First-principles data

DFT (LDA) gives a two-dimensional crystal of arsenic selenide (-1.6% uniaxial strain along the shortest lattice vector) a calculated minimum direct band gap of 1.511 eV.
HSE06@PBE predicts that AlIn2Ga3N6 in Cm (+0.5% uniaxial strain along [100]) has a calculated minimum direct band gap of 2.039 eV.
DFT-HSE06 gives tetragonal Ba2ZrTiO6 in P4/mmm (-0.8% uniaxial strain parallel to [001]) a calculated minimum direct band gap of 3.780 eV.
r2SCAN+rVV10 predicts that orthorhombic TaNbO5 in Cmcm has a calculated minimum direct band gap of 1.759 eV.
DFT (LDA) gives cubic indium antimonide in F-43m (lattice parameters set to GaSb values) a calculated minimum direct band gap of 0.852 eV. When unstrained InSb (zinc blende, F-43m) is measured, the band gap is 0.24 eV.
GW (G0W0@PBE) gives cubic diamond (carbon) a calculated minimum direct band gap of 7.322 eV. When it is measured, the smallest direct gap is 7.3 eV (ultraviolet reflectance with Kramers-Kronig analysis).
DFT-PBE gives monoclinic Zn2GeP2Br2 in C2 a calculated minimum direct band gap of 0.685 eV.
DFT-PBE predicts that triclinic Cd4SnGeSi2N8 in P1 has a calculated minimum direct band gap of 1.169 eV.